DFT results

Crystal  Space group  System  Method  Remark  Result  measured
AgCoF4  Cmmm, no. 65  (010) face, 10.9 Å thick film  r2SCAN+rVV10  not the ground state  magnetic moment per atom 0.7 μB/atom  -
TaNb2Mo2Si10  Fmmm, no. 69  (001) face, 11.4 Å thick film  HSE06 hybrid DFT  -  density of electronic states g(E) within roughly 0.2 eV on either side of the Fermi level 0.404 states/eV per atom  -
Zr2Ti3Si4  P21/c, no. 14  (010) face, 13.5 Å thick film  HSE06 hybrid DFT  -  density of electronic states g(E) within roughly 0.2 eV on either side of the Fermi level 0.500 states/eV per atom  -
Sc2SnAs  R-3m  neutral Sc-on-Sn antisite, 28-atom cell, from the pure elements  r2SCAN meta-GGA  -  E_f 2.1 eV  -
calcium pyrotantalate  C2/m, no. 12  -  HSE06 hybrid DFT  -  calculated band gap 6.3 eV  -
Ir3Si2  P-3m1, no. 164  -  DFT (PBEsol)  -  lowest zone-center optical phonon frequency (negative if imaginary) 141.3 1/cm  -
Ag2SnSe3  Cm, no. 8  neutral vacancy on the Se sublattice (V_Se) (next to 3 Ag and 1 Sn), 36-atom simulation cell  PBE0-1/3  -  calculated widest band gap in the vicinity of the Fermi level 2.286 eV; calculated energy gap between occupied and unoccupied states 2.286 eV  undoped Ag2SnSe3 (phase not stated): band gap = 0.81 eV (293 K, photoelectric measurements)
LaIr4Ge6  I-42m, no. 121  (001) face, 4.5 Å thick film  r2SCAN meta-GGA  -  density of electronic states g(E) within roughly 0.2 eV on either side of the Fermi level 0.446 states/eV per atom  -
Sc2RhZn  Fm-3m, no. 225  -  PET-MAD-S 1.6 (machine-learned potential)  -  lowest zone-center optical phonon frequency (negative if imaginary) 100.0 1/cm  -
SrAgO2  P4/mmm  S substituting for O, 1 in 16  HSE06 hybrid DFT  doubtful: it includes the strain energy of another functional's geometry  substitution energy E_sub 1.7 eV  -
FePt5Zn4  P4/mmm, no. 123  -  HSE06 hybrid DFT  doubtful: it includes the strain energy of another functional's geometry  ΔE_f -0.7 eV/atom  -
BaNbAs  P4/nmm, no. 129  neutral As-on-Nb antisite defect (As_Nb), 24-atom cell, chemical potentials of the pure elements  MS-PBEl  doubtful: it includes the strain energy of another functional's geometry  E_f 0.5 eV  -
Sc3Cu3SiGe2  P-62m, no. 189  -  PET-OMAD-S (machine-learned potential)  -  volume per atom 15 Å3/atom  -
Y2S2Se  Immm, no. 71  -  r2SCAN meta-GGA  -  volume per atom 28 Å3/atom  -
Sn2Si5  C2/m, no. 12  (001) face, 9.2 Å layer with hydrogen surface passivation  r2SCAN meta-GGA  -  calculated smallest direct gap 0.993 eV  -
ScTaCr4  F-43m, no. 216  -  mBEEF  -  density of electronic states g(E) within roughly 0.4 eV on either side of the Fermi level 0.657 states/eV per atom  -
chalcopyrite cadmium silicon arsenide  -  Nb atom occupying a Cd lattice site (Nb_Cd), 1 in every 10 substituted  MS0  doubtful: it includes the strain energy of another functional's geometry  substitution energy E_sub 1.9 eV  -
ZrIr  P21/m, no. 11  -  HISS  -  density of electronic states g(E) within roughly 0.4 eV on either side of the Fermi level 0.295 states/eV per atom  -
Cu2SiS3  Fdd2, no. 43  I atom occupying a S lattice site (I_S) (site 3 of 3), 1 in every 12 substituted  r2SCAN+D3(BJ)-ATM  -  net spin magnetisation per cell 1 Bohr magnetons; maximum local spin moment 0.160 Bohr magnetons  -
Cs2SnHgBr6  R-3, no. 148  -  HSE06 hybrid DFT  -  calculated widest band gap in the vicinity of the Fermi level 0.647 eV; calculated energy gap between occupied and unoccupied states 0.647 eV  -
Zr6C3N  C2, no. 5  -  AM05  -  density of electronic states g(E) within roughly 0.4 eV on either side of the Fermi level 0.475 states/eV per atom  -
Cs3IrH6  Fm-3m  -  SevenNet-l3i5+D3(BJ) (machine-learned potential)  -  lowest zone-center optical phonon frequency (negative if imaginary) 46.10 1/cm  -
lithium niobite  P63/mmc, no. 194  Ni atom occupying a Li lattice site (Ni_Li), 1 in every 8 substituted  PBEsol+U  -  net spin magnetisation per cell 1 Bohr magnetons; maximum local spin moment 1.247 Bohr magnetons  -
Ti8Cd3Cu  C2/m, no. 12  -  r2SCAN meta-GGA  -  mean bond length at the Cu site for 12-fold coordination 2.961 angstrom; mean bond length at the Cd site for 12-fold coordination 2.973 angstrom  -
CrRu2  P63/mmc, no. 194  (10-10) face, 7.1 Å thick film  DFT-LDA  -  magnetic moment per atom 0.2 μB/atom  -
TaMnGe  P-62m  (10-10) surface, 11.1 Å film  r2SCAN meta-GGA  doubtful  E_vac − E_F 4.2 eV  -
Rb5H3Cl2  C2/m  (010) surface, 4.3 Å film  HSE12s  doubtful: the cells may differ in a second way, such as a distortion that only some of them made, so their differences needn't come from the stated change  CBM depth below vacuum 0.8 eV  -
MoCu3Te4  P-43m  P substituting for Te, 1 in 16  DFT (PBEsol)  -  substitution energy E_sub -0.4 eV  -
Cu2GaAlSe4  I-42m, no. 121  Cd atom occupying an Al lattice site (Cd_Al), 1 in every 5 substituted  optB86b-vdW  -  calculated widest band gap in the vicinity of the Fermi level 0.284 eV; calculated energy gap between occupied and unoccupied states 0.000 eV  undoped CuAl0.5Ga0.5Se2 (alloy): band gap = 2.21 eV (single crystal, 10 K, from A exciton series, wavelength-modulated reflectivity)
gallium niobate  Pnc2, no. 30  -  HSE06 hybrid DFT  -  volume per atom 11 Å3/atom  GaNbO4 (C2): volume = 12.59 Å³/atom (diffraction)
Mg5Pt3  P-1, no. 2  neutral vacancy on the Mg sublattice (V_Mg) (site 3 of 3), 32-atom cell, Pt-rich growth conditions  SOGGA  doubtful: it includes the strain energy of another functional's geometry  E_f 1.3 eV  -
Sr2Pd6Ge3  P31m  K substituting for Sr, 1 in 6  PET-OMAD-S (machine-learned potential)  -  substitution energy E_sub 2.1 eV  -